cubic LuMnRhPd [F-43m, #216] by r²SCAN -> mean atomic volume 16.8 A^3/atom
NbTcO4 [P-421m] by a study of an altermagnet's splitting in HSE06 (with r²SCAN's k-mesh correction) (remark: from a coarse k-mesh) -> average altermagnetic spin splitting (HSE06) 0.111 eV
tetragonal Li2CdSiS4 [I-4, #82] by HSEsol -> decomposition energy ΔE_d (compound minus competing phases) 10 meV/atom
tetragonal BaMn2P2 [I4/mmm, #139] by r²SCAN+rVV10 -> maximum local moment m_max 3.66 μ_B, spontaneous magnetization 0.00 T, energetic preference for ferromagnetism over the lowest-lying alternative ordering -504 meV per magnetic atom; vs experimental value: ordered moment = 4.2 μB (ThCr2Si2-type tetragonal, powder, for Mn, neutron diffraction)
cubic copper (Cu) [Fm-3m, #225] by r²SCAN -> heat of formation 0.00 eV/atom
orthorhombic CsAgZrTe3 [Cmcm, #63] by r²SCAN+rVV10 -> shear modulus G 18 GPa, Young's modulus (Y) 45 GPa
triclinic CsLuHf2O6 [P-1, #2] by r²SCAN+rVV10 -> heat of formation -3.52 eV/atom
monoclinic aluminum orthophosphate (AlPO4) [C2, #5] by PBE -> total magnetic moment per atom 0.00 μB per atom
hexagonal Ca3La2Sb4 [P63/mcm, #193] by r²SCAN+rVV10 -> heat of formation -1.19 eV/atom
cubic Sr2CaRuO6 [Fm-3m, #225] by PBE -> heat of formation -2.13 eV/atom
trigonal Co2BeSi2 [P-3m1, #164] by r²SCAN -> mean atomic volume 10.9 A^3/atom
KH2SeI [Pmma] by HSE06 -> calculated lowest direct bandgap 4.64 eV